First-principles data

| crystal | space group | system | experimental value | theory | remark | magnetic moment [μ_B/atom] |
|---|---|---|---|---|---|---|
| VPd₁₅Ga₂Al₂ | P4/mmm, tetragonal | - | - | DFT-PBE | - | 0.00 |
| infinite-layer CaCoO₂ | P4/mmm, tetragonal | +2% uniaxial strain along [100] | - | DFT-PBE | - | 0.49 |
| D022 VPt₃ | I4/mmm, tetragonal | -3% uniaxial strain along [110] | unstrained VPt3 (I4/mmm): saturation moment per atom 0.025 μB (4.2 K, high-field magnetization to 150 kOe) | DFT-PBE | - | 0.15 |
| Ni₅Pd₃ | I4/mmm, tetragonal | -0.5% biaxial strain in the (001) plane | - | DFT-PBEsol | - | 0.58 |
| VFeCoGe | F4̄3m, cubic | -2.25% uniaxial strain along [111], other dimensions held | unstrained VFeCoGe (alloy, Im-3m): saturation moment per atom 0.4481 μB (100 K, magnetization isotherm to 3 T) | DFT-PBEsol | - | 0.48 |
| diiron trioxide | R3̄c, rhombohedral | - | saturation moment per atom 0.002 μB (α (hematite), in a saturating field, along perpendicular to [111], weak ferromagnetic moment of canted antiferromagnet) | DFT (r2SCAN) | - | 1.25 |
| MnZn3 | Pm-3m | - | - | WC | not the ground state | 0.57 |
| AgCuCr₂O₄ | C2/m, monoclinic | +2.25% shear strain between [100] and [010] | - | PBE+rVV10L+U | - | 0.75 |
| Na2LiFeF6 | P-3m1 | - | - | DFT-PBE | - | 0.50 |
| MoCo2Al | Fm-3m | -1.5% uniaxial strain along [001] | - | DFT-PBE | - | 0.68 |
| Ru₄GeSi | P6̄m2, hexagonal | - | - | DFT (r2SCAN) | - | 0.39 |
| V2Se2Te | R3m | - | - | vdW-DF2 | - | 0.81 |
| Li₈IrO₆ | R3̄, rhombohedral | at 2.5 GPa | - | LAK | - | 0.07 |
| NaYFe₆O₈ | R3̄, rhombohedral | - | - | PBE+U | - | 0.00 |
| VPtTe₄ | C2/m, monoclinic | -2.25% uniaxial strain along [001], other dimensions held | - | DFT (LDA) | - | 0.23 |
| CsCrTa₂O₇ | Pmc2₁, orthorhombic | - | - | PBE+U | - | 0.27 |
| Mn₃SO₆ | R3, rhombohedral | - | - | DFT-PBEsol | - | 0.50 |
| Ag₂CoSnO₄ | C2/m, monoclinic | spins ferromagnetic | - | HSE03 | - | 0.38 |
| ilmenite-type manganese metastannate | - | +1.5% uniaxial strain along [1-100], other dimensions held | - | DFT-PBEsol | - | 0.00 |
| hexagonal BaVSe₃ | - | +2% biaxial strain in the (0001) plane | - | DFT (r2SCAN) | - | 0.20 |
| FePtNi₆ | P4/mmm, tetragonal | - | - | WC | - | 0.83 |
| AlFeO₃ | R3c, rhombohedral | - | AlFeO3 (orthorhombic, Pna21): saturation moment per atom 0.08 μB (powder, approximate, spontaneous magnetization per Fe) | SCAN | not the ground state | 1.00 |
| MnBi₂P₂I₂ | R3̄m, rhombohedral | - | - | DFT-PBE | - | 0.71 |
| Sr₂RuNbO₆ | P4/mmm, tetragonal | at 1.5 GPa | - | DFT (r2SCAN) | doubtful | 0.10 |
| Mg₃Ni₂O₆ | R3̄c, rhombohedral | - | - | PBE+U | - | 0.18 |
| HgCo2O3 | Cm | - | - | DFT-PBE | - | 0.99 |
| Cd₃MnAs₂I₂ | P3m1, trigonal | spins ferromagnetic | - | DFT (LDA) | - | 0.61 |
| CdMnCl₄ | - | 2D sheet, +2% uniaxial strain in its plane, at right angles to a shortest lattice vector | - | DFT-PBE | - | 0.83 |
| NiAs-type ferrous telluride | - | - | - | DFT-PBE | - | 0.94 |
| V₂Ir₂O₇ | Fd3̄m, cubic | - | - | PBE+U | - | 0.33 |
| Sr₂TiRuO₆ | I4/m, tetragonal | +2.4% biaxial strain in the (001) plane | - | DFT (LDA) | - | 0.17 |
| Mn₂Fe₅Pt | Amm2, orthorhombic | on the lattice of Mn2Fe5Ni | - | DFT-PBEsol | - | 1.66 |